elemental ruthenium, (001) surface slab, ≈10 Å thick, Ru → Mo substitution at the outermost Ru sites
functional: DFT-LDA
computed E$_{gap}$: 0.00 eV

tetragonal SrCa₂AsBr₃ (P4/mmm)
functional: DFT (PBEsol)
computed E$_{gap}$: 1.21 eV

Ni$_3$Ga, (111) surface slab, ≈8 Å thick, Ga → Ge substitution at the outermost Ga sites
functional: DFT (PBEsol)
computed E$_{gap}$: 0.00 eV

Nb2CS2 (R-3m), sheet, 2 layers
functional: DFT-LDA
computed E$_{gap}$: 0.00 eV
observed: bulk Nb2CS2 (MXene): band gap 0 eV (a metal, no gap)

MgAg$_2$Al (Fm$\bar{3}$m), (110) surface plane, slab thickness = 9.2 Å
functional: PBE+D3(BJ)
computed E$_{gap}$: 0.00 eV

trilithium arsenide (Fm$\bar{3}$m), (110) surface plane, slab thickness = 6.5 Å
functional: HSE03
computed E$_{gap}$: 1.15 eV

YScAlN3 (P3m1), (11-20) surface, 9.5 Å film
functional: DFT (PBEsol)
computed E$_{gap}$: 0.90 eV

palladium, (110) surface plane, slab thickness = 4.2 Å
functional: AM05
computed E$_{gap}$: 0.00 eV
observed: bulk Pd (Fm-3m): band gap 0 eV (a metal, no gap)

wakefieldite (yttrium vanadate), (110) surface plane, slab thickness = 10.1 Å
functional: HSE06 hybrid DFT
computed E$_{gap}$: 4.28 eV
observed: bulk YVO4 (I41/amd): optical gap 3.7 eV (powder, 295 K, inflection point of the photoluminescence excitation edge)

molybdic anhydride-II (P2$_1$/m), isolated sheet, 2-layer-thick film
functional: HSE06@PBE
computed E$_{gap}$: 3.28 eV
observed: bulk MoO3 (Pnma): optical gap 3.05 eV (direct edge, optical spectra)

wurtzite magnesium monoxide (P6$_3$mc), (11$\bar{2}$0) surface plane, slab thickness = 9.9 Å
functional: HSE06 hybrid DFT
computed E$_{gap}$: 4.65 eV
observed: bulk MgO (phase not stated): band gap 7.8 eV (bulk value, approximate)

Sn$_2$Ge$_3$S$_2$Te$_3$ (Cm), (010) surface plane, slab thickness = 4.1 Å
functional: DFT (PBEsol)
computed E$_{gap}$: 1.00 eV